Simulation summary

Calculations on Ag substituting for Cd in CdGePAs in Cc (25% Ag) with hybrid DFT (HSE06) yield a theoretical widest band gap in the vicinity of the Fermi level of 0.860 eV and a theoretical energy separation between the highest filled and lowest empty states of 0.000 eV. With HISS, we obtain for AgHg2InSe4 in I-42m a theoretical widest band gap in the vicinity of the Fermi level of 0.694 eV and a theoretical energy separation between the highest filled and lowest empty states of 0.694 eV. With hybrid DFT (HSE06), we obtain for Na2GeS3 in P21/c a theoretical widest band gap in the vicinity of the Fermi level of 3.658 eV and a theoretical energy separation between the highest filled and lowest empty states of 3.658 eV. Calculations on BaAu2SnS4 in C2221 with optB88-vdW yield a theoretical widest band gap in the vicinity of the Fermi level of 1.017 eV and a theoretical energy separation between the highest filled and lowest empty states of 1.017 eV. Experimentally, Ga2S3 (Cc) has a band gap of 2.8 eV. Calculations on alpha′-gallium(III) sulfide in Cc with HISS yield a theoretical widest band gap in the vicinity of the Fermi level of 3.608 eV and a theoretical energy separation between the highest filled and lowest empty states of 3.608 eV. Calculations on a neutral vacant Al site (site 2 of 4) in InAl4P4As in Imm2 (simulation box of 30 atoms) with HISS (remark: doubtful: the moment doesn't fit the electron count, so bands are partly filled on this k-mesh) yield a theoretical widest band gap in the vicinity of the Fermi level of 0.770 eV, a theoretical energy separation between the highest filled and lowest empty states of 0.000 eV, a net spin magnetization integrated over the cell of 2 μB and a maximum local spin moment of 0.444 μB. Experimentally, undoped BiTaO4 (P-1) has a band gap of 3.06 eV (powder, UV-vis diffuse reflectance). Calculations on Sr substituting for Ta (site 1 of 2) in BiTaO4 in P-1 (1 in 4) with WC yield a theoretical widest band gap in the vicinity of the Fermi level of 1.572 eV and a theoretical energy separation between the highest filled and lowest empty states of 0.120 eV. In the lab, undoped CdSe (sphalerite, F-43m) shows a band gap of 1.7 eV (300 K, direct). With HSE12s, we obtain for a substitutional C impurity at the Se site in sphalerite-type cadmium selenide (substituted fraction x = 1/16) a theoretical widest band gap in the vicinity of the Fermi level of 1.188 eV and a theoretical energy separation between the highest filled and lowest empty states of 0.000 eV. Calculations on a neutral vacant Sr site (site 2 of 2) in Sr3CaF8 in I4/mmm (simulation box of 48 atoms) with DFT-PBEsol yield a theoretical widest band gap in the vicinity of the Fermi level of 6.894 eV and a theoretical energy separation between the highest filled and lowest empty states of 0.000 eV. Calculations on a neutral vacant Te site in Ca2TeO5 in C2/c (simulation box of 32 atoms) with DFT-PBEsol (remark: doubtful) yield a theoretical widest band gap in the vicinity of the Fermi level of 1.006 eV. With hybrid DFT (HSE06), we obtain for a substitutional Li impurity at the Ti site in tetragonal lead titanate in P4mm (substituted fraction x = 1/6) a theoretical widest band gap in the vicinity of the Fermi level of 1.887 eV and a theoretical energy separation between the highest filled and lowest empty states of 0.000 eV. Calculations on a neutral vacant Ac site in MgAc2O4 in I4/mmm (simulation box of 35 atoms) with hybrid DFT (HSE06) yield a theoretical widest band gap in the vicinity of the Fermi level of 3.944 eV, a theoretical energy separation between the highest filled and lowest empty states of 0.000 eV, a net spin magnetization integrated over the cell of 3 μB and a maximum local spin moment of 0.462 μB.